formula, symmetry, system, experimental value, theory, result
monoclinic InGaO3, C2/m, "(100) surface, 12.7 Å film", -, DFT (r2SCAN), surface energy σ 0.59 J m⁻²
Ta3C2P, "R32, rhombohedral", -, -, PET-OMAD-S (machine-learned potential), bulk modulus K 241 GPa
Mg3Lu, Pm-3m, "(111) surface, 7.8 Å film", -, DFT-LDA, ⟨dNN⟩ 3.155 Å; film thickness (nucleus to nucleus) 5.263 Å; shortest interatomic distance 3.138 Å
NaCl-type AgI, -, -, AgI (P6mm): volume 34.45 Å³/atom (diffraction), DFT (PBEsol), cell volume per atom 26.8 Å^3/atom